| formula | symmetry | measured | method | remark | net moment [μB/atom] |
|---|---|---|---|---|---|
| LaPtSi | P6_3/mmc | - | r²SCAN | - | 0.00 |
| CsAgF4 | C2/m | - | r²SCAN | - | 0.00 |
| ordered Zr0.2Ti0.8Be | P4/mmm | - | r²SCAN | - | 0.00 |
| MnVO4 | Cmmm | - | r2SCAN+U | - | 0.67 |
| ZrAl3C3 | P-6m2 | - | r²SCAN | - | 0.09 |
| MoSeO5 | Cm | - | r²SCAN | - | 0.00 |
| NaFe2NbO6 | R3 | - | r2SCAN+U | - | 0.00 |
| KAgZnS2 | Cmme | - | r2SCAN+rVV10 | - | 0.00 |
| (NH4)2NaCrF6 | Fm-3m | - | r²SCAN | - | 0.17 |
| K3VS4 | I-43m | - | r2SCAN+rVV10 | - | 0.00 |
| Ni6AlSi | P4/mmm | - | r²SCAN | - | 0.15 |
| Cs2NaLiBr4 | P4/mmm | - | r2SCAN+rVV10 | - | 0.00 |
| Rb2LiDyBr6 | Fm-3m | - | PBE | 4f moments left out | 0.00 |
| SrHg2ZnO4 | I222 | - | HSEsol | - | 0.00 |
| Ag2PdF6 | P-31m | - | r2SCAN+rVV10 | - | 0.00 |
| BeGa2Se4 | I-4 | - | rev-vdW-DF2 | - | 0.00 |
| MnNiAs | Pnma | - | r²SCAN | - | 1.36 |
| GaV4S8 | R3m | saturation moment per atom = 0.06154 μB (single crystal, SQUID magnetization at 1 T along cubic <111>) | PBE | - | 0.00 |
| CaIn2AsP | P-3m1 | - | r2SCAN+rVV10 | - | 0.00 |
| CsCl3 | P4/mmm | - | r²SCAN | - | 0.00 |
| Li2GaBO4 | Pc | - | r²SCAN | - | 0.00 |
| KBa3Sn3Cl13 | R3 | - | r²SCAN | - | 0.00 |
| Fe4Co5Ga | C2/m | - | r²SCAN | - | 2.00 |
| YbAuSn | P-62m | - | PBE | - | 0.00 |
| Cs2LiGdI6 | P6_3mc | - | PBE | - | 0.70 |
| CsGaSn2Te6 | P1 | - | r2SCAN+rVV10 | - | 0.00 |
| ordered ReTe1.5S0.5 | P-1 | - | r2SCAN+rVV10 | - | 0.00 |
| TaNi2Si2 | I4/mmm | - | r²SCAN | - | 0.00 |
| BaP3 | C2/m | - | r²SCAN | - | 0.00 |
| ErNiB2 | Pnma | - | PBE | 4f moments left out | 0.00 |
| LaMnGeO | P4/nmm | - | r²SCAN | the magnetic order is undecided | 0.85 |
| MnOsO4 | Cmmm | - | r²SCAN | - | 0.22 |